DFT results

Formula, Space group, System, Functional, Remark, Result, lab value
Ga3In2N4Sb, "Cm, No. 8", -, HSE06 hybrid DFT, -, average DOS within approximately ±0.2 eV of the Fermi level 0.075 states/eV per atom, -
ordered Sn0.125Si0.875, "P-4m2, No. 115", +2.4% isotropic strain within the (001) plane, PET-MAD-S 1.6 (machine-learned potential), -, strain energy 10.04 meV per atom; mean biaxial stress (tension positive) 3.013 GPa, -
CaZnAgSi2, "I-4m2, No. 119", -, MS2, -, average DOS within approximately ±0.2 eV of the Fermi level 0.195 states/eV per atom, -
ordered AlAs0.2Sb0.8, "R3m, No. 160", under +1.5% shear between [0001] and [11-20], DFT (PBEsol), -, softest optical mode frequency at q = 0 (negative if unstable) 36.89 cm-1, -
BaMnNiSbAs, "C2221, No. 20", -, HSE06 hybrid DFT, doubtful, ΔHf -0.7 eV/atom, -
YLuCo2, "Pm, No. 6", -, HSE06 hybrid DFT, -, average DOS within approximately ±0.4 eV of the Fermi level 0.496 states/eV per atom, -
Si7C, "I-42m, No. 121", -, r2SCAN meta-GGA, -, softest optical mode frequency at q = 0 (negative if unstable) 184.1 cm-1; direction-averaged lattice contribution to the thermal conductivity at 300 K 97.00 W/m-K; phonon thermal conductivity perpendicular to the c-axis at 300 K 101.5 W/m-K; c-axis phonon thermal conductivity κph at T = 300 K 88.08 W/m-K; mean κ_lat of the monoisotopic crystal at T = 300 K 102.5 W/m-K, -
A15 Ta3Ge, -, -, HSE06 hybrid DFT, -, ΔHf -0.2 eV/atom, -
CrB-type VB, "Cmcm, No. 63", "uniaxial [010] strain of -2.4%, laterally clamped", DFT-LDA, -, average DOS within approximately ±0.2 eV of the Fermi level 0.294 states/eV per atom; mean magnitude of the group velocity on the Fermi surface 3.950 10⁵ m/s, -
Lu3Pd6Ag2Au, C2/m, -, r2SCAN meta-GGA, -, "average DOS within approximately ±0.4 eV of the Fermi level 0.302 states/eV per atom; highest zone-center phonon frequency of the computed cell 174.1 cm-1; E_mix (ref. LuPd2Ag and LuPd2Au, both P4/mmm) -0.656 meV per atom", -
ordered In0.6Ga0.4As, "I-4m2, No. 119", -, r2SCAN meta-GGA, without LO-TO splitting, maximum zone-center phonon frequency (no LO-TO splitting) 257 cm-1, "In0.6Ga0.4As (alloy, F-43m): highest zone-centre phonon 255 cm⁻¹ (far-infrared reflectivity)"
CaAu2, Imma, on the lattice of CaZn2, r2SCAN meta-GGA, -, average DOS within approximately ±0.2 eV of the Fermi level 0.326 states/eV per atom; free-carrier plasma energy averaged over all directions 5.383 eV; (ρλ)_avg over directions 15.03 10⁻¹⁶ Ω m², -
ordered Mg0.5Zn0.5O, "P4/mmm, No. 123", +3% [110] uniaxial strain, r2SCAN meta-GGA, -, direction-averaged lattice contribution to the thermal conductivity at 300 K 14.62 W/m-K; phonon thermal conductivity perpendicular to the c-axis at 300 K 14.90 W/m-K; mean κ_lat of the monoisotopic crystal at T = 300 K 14.93 W/m-K, -
ordered GaP0.6Sb0.4, "R3m, No. 160", -0.8% [11-20] uniaxial strain, DFT (PBEsol), -, softest optical mode frequency at q = 0 (negative if unstable) 35.42 cm-1, -
ThOsH6, "R-3m, No. 166", +2% isotropic strain within the (10-10) plane, r2SCAN meta-GGA, -, volume 9 Å^3/atom, -
thortveitite-type Sc2Si2O7, -, -, r2SCAN meta-GGA, -, softest optical mode frequency at q = 0 (negative if unstable) 139.3 cm-1, -
B4PAsSb2, "R3m, No. 160", +1% [11-20] uniaxial strain, HSE06 hybrid DFT, -, average transverse strain -0.140 %, -
Cs2ZnF5, "P4/mmm, No. 123", -1% isotropic strain within the (001) plane, DFT (PBEsol), "doubtful: the average over energy may be far from the value at the Fermi level itself, and can even change the other way", average DOS within approximately ±0.2 eV of the Fermi level 0.862 states/eV per atom, -
ordered CaSe0.25Te0.75, "R3m, No. 160", -, r2SCAN meta-GGA, -, effective mass of electrons 1.08 m_0, -
Y4In2O, "I4/mmm, No. 139", -, MACE-MPA-0 (machine-learned potential), -, shear modulus (VRH average) 29.56 GPa; E_VRH 75.89 GPa; second-order elastic constant C11 113.4 GPa; second-order elastic constant C12 45.64 GPa; second-order elastic constant C13 33.75 GPa; second-order elastic constant C33 82.64 GPa, -
Cd2YSbO6, "R3, No. 146", -, MACE-MPA-0 (machine-learned potential), -, ΔHf -2.0 eV/atom, -
open-framework Si (Si24), -, under +3.38% shear between [010] and [001], HSE06 hybrid DFT, -, calculated Eg (direct) 1.091 eV; strain energy 2.966 meV per atom; shear stress 1.300 GPa, "unstrained Si (Cmcm): smallest direct gap 1.51 eV (single crystal, optical absorption)"
Cs4AuHCl2, "P2/m, No. 10", -, DFT (PBEsol), -, Debye temperature from elastic constants 115.6 K, -
9R perovskite BaSiO3, -, "uniaxial [1-100] strain of -4.5%, laterally clamped", TASK, -, calculated energy gap 6.2 eV, -
SrCo2Al3, "P6/mmm, No. 191", -, r2SCAN meta-GGA, -, volume 17 Å^3/atom, -
MnWO4, P-1, -, HISS, not the ground state, volume 12 Å^3/atom, MnWO4 (P2/c): volume 11.58 Å³/atom (diffraction)
Pb2TeBr2, "R-3m, No. 166", -, rVV10, -, calculated Eg (direct) 1.546 eV, -
ordered YAl0.5Ga0.5O2S, "I4mm, No. 107", -, DFT (PBEsol), -, ε(0) 11, -
Sn4PbS2Se3, "Imm2, No. 44", 1 GPa, r2SCAN meta-GGA, -, softest optical mode frequency at q = 0 (negative if unstable) -85.27 cm-1, -
AlIr2Sn2, "P-3m1, No. 164", -, r2SCAN meta-GGA, -, (ρλ)_c 34.05 10⁻¹⁶ Ω m², -
NbWRuC, "P-6m2, No. 187", -, SCAN, -, average DOS within approximately ±0.2 eV of the Fermi level 0.532 states/eV per atom, -
ordered Sr0.5Ca0.5S, "R-3m, No. 166", -, MACE-MPA-0 (machine-learned potential), -, shear modulus (VRH average) 35.66 GPa; E_VRH 87.71 GPa; second-order elastic constant C11 98.42 GPa; second-order elastic constant C12 28.72 GPa; second-order elastic constant C13 34.37 GPa; second-order elastic constant C33 94.99 GPa, -